Q: What does r2SCAN+D3(BJ) give for In3Ga4P6As (R3m) ((0001) in-plane biaxial strain of +3%)?
A: The atomic volume is 23.7 Å3/atom.

Task: estimate the GFN1-xTB (tight binding) result for 2H-NbSe2 (P63/mmc) (+4.5% biaxial strain in the (0001) plane).
Answer: atomic volume 19.1 Å3/atom
Experiment gives unstrained NbSe2 (P63/mmc) a volume of 21.44 Å³/atom (diffraction).

Task: estimate the MS-B86bl result for wurtzite cadmium(II) selenide (P63mc) (-0.75% axial strain in the [11-20] direction).
Answer: atomic volume 29.4 Å3/atom
Measurements on unstrained CdSe (P63mc) find a volume of 28.05 Å³/atom (diffraction).

Task: estimate the r2SCAN+SOC result for intermetallic MgSc2Pd3 (P4/mmm).
Answer: atomic volume 17.2 Å3/atom

Q: What does mBEEF give for η-Ti3N2?
A: The atomic volume is 11.1 Å3/atom.

Task: estimate the HISS result for WSi5C6 (P3m1).
Answer: atomic volume 10.6 Å3/atom

Q: What does optPBE-vdW give for SnPbGe7Si (Cm)?
A: The atomic volume is 26.6 Å3/atom.

Q: What does hybrid DFT (HSE06) give for IrNiCu (P3m1)?
A: The atomic volume is 12.8 Å3/atom.

Q: What does r2SCAN+rVV10 give for TiO2 (Fd-3m)?
A: The atomic volume is 12.1 Å3/atom.
As measured, TiO2 (P42/mnm) has a volume of 10.41 Å³/atom (diffraction).

Q: What does DFT (LDA) give for rhombohedral tetraaluminium tricarbide?
A: The atomic volume is 11.3 Å3/atom.
In the lab, Al4C3 (R-3m) shows a volume of 11.42 Å³/atom (diffraction).

Task: estimate the PET-OMAD-S (machine-learned potential) result for Al3P2As (Imm2).
Answer: atomic volume 21.2 Å3/atom

Task: estimate the DFT (LDA) result for the lithium magnesium zinc antimonide Li2MgZnSb2 (P-4m2).
Answer: atomic volume 21.5 Å3/atom

Q: What does r2SCAN+SOC give for Mg3SSeTe (Imm2)?
A: The atomic volume is 27.3 Å3/atom.

Q: What does HSE06+D3 give for YHBr2 (P63/mmc)?
A: The atomic volume is 22.6 Å3/atom.

Q: What does optB88-vdW give for PtNiCuAl3 (P4mm)?
A: The atomic volume is 13.5 Å3/atom.

Task: estimate the PET-OMAD-S (machine-learned potential) result for LiO (Pnma).
Answer: atomic volume 8.1 Å3/atom
As measured, LiO (P63/mmc) has a volume of 8.37 Å³/atom (diffraction).

Q: What does DFT (PBEsol) give for the titanium tantalum boride Ti2TaB6 (P6/mmm)?
A: The atomic volume is 8.6 Å3/atom.

Task: estimate the r2SCANh result for Ag2Zn2In2Se5S (P1).
Answer: atomic volume 25.5 Å3/atom

Task: estimate the DFT (r2SCAN) result for the beryllium zinc telluride BeZnTe2 (Cm).
Answer: atomic volume 25.5 Å3/atom

Task: estimate the SevenNet-0 (machine-learned potential) result for the sodium lithium tin oxide Na2Li2SnO4 (C2/m).
Answer: atomic volume 12.4 Å3/atom

Task: estimate the r2SCAN+D3(BJ) result for Po3TeCl4 (Cm).
Answer: atomic volume 30.9 Å3/atom

Task: estimate the MACE-MPA-0 (machine-learned potential) result for the calcium cadmium zinc oxide CaCd2ZnO4 (Imma).
Answer: atomic volume 12.9 Å3/atom

Task: estimate the hybrid DFT (HSE06) result for In3Ga2P4Sb (R3m) ((0001) in-plane biaxial strain of -0.8%).
Answer: atomic volume 24.9 Å3/atom

Task: estimate the DFT (PBEsol) result for Sn6Se2Te3S (C2).
Answer: atomic volume 28.2 Å3/atom

Task: estimate the DFT (PBEsol) result for intermetallic Nb5Pd (Cmmm) ((010) in-plane biaxial strain of -2%).
Answer: atomic volume 16.7 Å3/atom

Q: What does DFT (PBEsol) give for SrLaCu2Sb2 (P-3m1)?
A: The atomic volume is 24.6 Å3/atom.

Q: What does DFT (PBEsol) give for Zn5Se3Te2 (C2/m)?
A: The atomic volume is 20.2 Å3/atom.

Q: What does HSEsol give for MgCd3Te3S (Cm)?
A: The atomic volume is 31.0 Å3/atom.

Q: What does DFT (PBEsol) give for intermetallic Mg3CuNi2In3 (P-62m)?
A: The atomic volume is 16.7 Å3/atom.

Task: estimate the HSEsol result for intermetallic WNi3In2 (P4/mmm).
Answer: atomic volume 13.9 Å3/atom

Q: What does PET-OMAD-S (machine-learned potential) give for zinc-blende ZnSe (F-43m)?
A: The atomic volume is 22.4 Å3/atom.
In the lab, it shows a volume of 22.76 Å³/atom (diffraction).

Q: What does DFT (PBEsol) give for RuPt (P4/mmm)?
A: The atomic volume is 14.1 Å3/atom.